First-principles data

MACE-MPA-0 (machine-learned potential) run on IrCoCuAl in F-43m finished: shear modulus (Hill average) = 68.46 GPa, Young's modulus (Hill average) = 183.8 GPa, elastic constant C11 = 234.1 GPa, elastic constant C12 = 173.8 GPa, elastic constant C44 = 117.3 GPa, Poisson's ratio (Hill average) = 0.342
DFT (r2SCAN) run on wurtzite CdTe in P63mc finished: shear modulus (Hill average) = 13.73 GPa, Young's modulus (Hill average) = 36.98 GPa, elastic constant C11 = 59.11 GPa, elastic constant C12 = 32.48 GPa, elastic constant C13 = 26.86 GPa [experimental value: CdTe (F-43m): shear modulus = 13.9 GPa (polycrystal), Young's modulus = 38.4 GPa]
GFN1-xTB (tight binding) run on Al4NP2As in R3m finished: shear modulus (Hill average) = 31.43 GPa, Young's modulus (Hill average) = 82.33 GPa, elastic constant C11 = 121.8 GPa, elastic constant C12 = 53.82 GPa, elastic constant C13 = 41.12 GPa, elastic constant C33 = 133.2 GPa
PET-OMAD-S (machine-learned potential) run on Al4P3As in Cm finished: shear modulus (Hill average) = 40.65 GPa, Young's modulus (Hill average) = 104.0 GPa
PET-OMAD-S (machine-learned potential) run on rhombohedral YSc₄N₅ in R3̄m, no. 166 finished: shear modulus (Hill average) = 155.7 GPa, Young's modulus (Hill average) = 368.8 GPa, elastic constant C11 = 401.5 GPa, elastic constant C12 = 93.97 GPa, elastic constant C13 = 88.20 GPa, elastic constant C33 = 408.1 GPa
PET-OMat-S (machine-learned potential) run on monoclinic Pt₂PdIrSi₄ in Pm, no. 6 finished: shear modulus (Hill average) = 81.36 GPa, Young's modulus (Hill average) = 211.7 GPa, Poisson's ratio (Hill average) = 0.301, longitudinal speed of sound in a polycrystal = 5.080 km/s, transverse speed of sound in a polycrystal = 2.710 km/s, elastic Debye temperature = 365.4 K
PET-MAD-S 1.6 (machine-learned potential) run on orthorhombic Ti₂W₅ in Fmmm, no. 69 finished: shear modulus (Hill average) = 71.88 GPa, Young's modulus (Hill average) = 191.8 GPa
PET-OMat-S (machine-learned potential) run on beta-elemental mercury in I4/mmm, no. 139 (remark: doubtful: it relaxed to a cell whose proportions differ from the given one's by over 8%) finished: shear modulus (Hill average) = 1.20 GPa, Young's modulus (Hill average) = 3.30 GPa, elastic constant C11 = 5.00 GPa, elastic constant C12 = 4.08 GPa, elastic constant C13 = 4.06 GPa, elastic constant C33 = 5.10 GPa [experimental value: Hg (solid, R-3m): Young's modulus = 27.4 GPa (83 K)]
MACE-MPA-0 (machine-learned potential) run on rhombohedral Mg₂TiSiO₆ in R3, no. 146 finished: shear modulus (Hill average) = 94.05 GPa, Young's modulus (Hill average) = 237.7 GPa, elastic constant C11 = 348.4 GPa, elastic constant C12 = 134.3 GPa, elastic constant C13 = 72.85 GPa, elastic constant C33 = 275.9 GPa
MACE-MPA-0 (machine-learned potential) run on NbZrTaO6 in P3m1 finished: shear modulus (Hill average) = 75.31 GPa, Young's modulus (Hill average) = 206.3 GPa, elastic constant C11 = 372.0 GPa, elastic constant C12 = 194.9 GPa, elastic constant C13 = 233.7 GPa, elastic constant C33 = 312.3 GPa
PET-OMat-S (machine-learned potential) run on tetragonal barium iron tantalate in P4/mmm, no. 123 finished: shear modulus (Hill average) = 91.73 GPa, Young's modulus (Hill average) = 226.6 GPa, elastic constant C11 = 291.1 GPa, elastic constant C12 = 91.35 GPa, elastic constant C13 = 86.67 GPa, elastic constant C33 = 194.5 GPa
MACE-MPA-0 (machine-learned potential) run on rhombohedral ZrMoN₂ in R3̄m, no. 166 finished: shear modulus (Hill average) = 69.47 GPa, Young's modulus (Hill average) = 189.0 GPa, elastic constant C11 = 322.7 GPa, elastic constant C12 = 179.5 GPa, elastic constant C13 = 188.1 GPa, elastic constant C33 = 272.7 GPa
PET-MAD-S 1.6 (machine-learned potential) run on monoclinic ZrWS₄ in Pc, no. 7 finished: shear modulus (Hill average) = 37.72 GPa, Young's modulus (Hill average) = 101.3 GPa, Poisson's ratio (Hill average) = 0.343, longitudinal speed of sound in a polycrystal = 5.203 km/s, transverse speed of sound in a polycrystal = 2.542 km/s, elastic Debye temperature = 317.9 K
PET-MAD-S 1.6+D3(BJ) (machine-learned potential) run on monoclinic Li₂InBiS₄ in C2/m, no. 12 finished: shear modulus (Hill average) = 32.31 GPa, Young's modulus (Hill average) = 79.75 GPa, Poisson's ratio (Hill average) = 0.234, longitudinal speed of sound in a polycrystal = 4.345 km/s, transverse speed of sound in a polycrystal = 2.560 km/s, elastic Debye temperature = 313.2 K
TPSS run on L12 MgAg₃ finished: shear modulus (Hill average) = 33.68 GPa, Young's modulus (Hill average) = 89.78 GPa, elastic constant C11 = 112.4 GPa, elastic constant C12 = 78.10 GPa, elastic constant C44 = 52.79 GPa
EAM (force field) run on monoclinic CoAu₂Ag in C2/m, no. 12 finished: shear modulus (Hill average) = 41.06 GPa, Young's modulus (Hill average) = 113.8 GPa, Poisson's ratio (Hill average) = 0.386, longitudinal speed of sound in a polycrystal = 3.830 km/s, transverse speed of sound in a polycrystal = 1.652 km/s, elastic Debye temperature = 223.0 K
PET-OMat-S (machine-learned potential) run on rhombohedral RuCoSi₄ in R3̄m, no. 166 finished: shear modulus (Hill average) = 44.69 GPa, Young's modulus (Hill average) = 122.6 GPa, elastic constant C11 = 202.6 GPa, elastic constant C12 = 118.4 GPa, elastic constant C13 = 143.7 GPa, elastic constant C33 = 221.7 GPa
PET-OMat-S (machine-learned potential) run on rhombohedral CuMgSe₂ in R3m, no. 160 finished: shear modulus (Hill average) = 10.06 GPa, Young's modulus (Hill average) = 28.36 GPa, elastic constant C11 = 73.03 GPa, elastic constant C12 = 44.97 GPa, elastic constant C13 = 39.78 GPa, elastic constant C33 = 74.39 GPa
PET-OMat-S+D3(BJ) (machine-learned potential) run on zinc-blende GaN in F-43m, at 4 GPa finished: shear modulus (Hill average) = 108.1 GPa, Young's modulus (Hill average) = 273.3 GPa, elastic constant C11 = 278.6 GPa, elastic constant C12 = 149.9 GPa, elastic constant C44 = 153.1 GPa [experimental value: GaN (F-43m): Young's modulus = 293 GPa (film, Berkovich nanoindentation), C12 = 149 GPa (film, 515 nm, 295 K, surface Brillouin scattering), C44 = 157.7 GPa (film, 515 nm, 295 K, surface Brillouin scattering); GaN (F-43m) at ambient pressure: C11 = 285 GPa (4.7 K, picosecond acoustics); GaN (P63mc) at ambient pressure: shear modulus = 123 GPa (isotropic average of measured elastic constants)]
MACE-MPA-0 (machine-learned potential) run on iridium finished: shear modulus (Hill average) = 227.7 GPa, Young's modulus (Hill average) = 584.0 GPa, elastic constant C11 = 706.2 GPa, elastic constant C12 = 317.5 GPa, elastic constant C44 = 253.2 GPa [experimental value: shear modulus = 214 GPa, Young's modulus = 520 GPa (polycrystal, annealed), C11 = 580 GPa (single crystal, 300 K), C12 = 242 GPa (fcc, 298 K), C44 = 270 GPa (0 K)]
DFT-LDA run on rhombohedral Y₃AlN₄ in R3̄m, no. 166 finished: shear modulus (Hill average) = 106.8 GPa, Young's modulus (Hill average) = 270.4 GPa, elastic constant C11 = 330.0 GPa, elastic constant C12 = 138.0 GPa, elastic constant C13 = 103.8 GPa
SevenNet-0 (machine-learned potential) run on cubic V₄GaTe₈ in F4̄3m, no. 216 finished: shear modulus (Hill average) = 11.10 GPa, Young's modulus (Hill average) = 26.24 GPa, elastic constant C11 = 24.27 GPa, elastic constant C12 = 8.49 GPa, elastic constant C44 = 13.95 GPa, Poisson's ratio (Hill average) = 0.182
PET-MAD-S 1.6 (machine-learned potential) run on cubic Ti₄C₃N in Pm3̄m, no. 221 finished: shear modulus (Hill average) = 182.0 GPa, Young's modulus (Hill average) = 441.1 GPa, elastic constant C11 = 530.9 GPa, elastic constant C12 = 117.2 GPa, elastic constant C44 = 167.1 GPa
MACE-MPA-0 (machine-learned potential) run on LiCu7O4 in C2/m finished: shear modulus (Hill average) = 11.81 GPa, Young's modulus (Hill average) = 34.13 GPa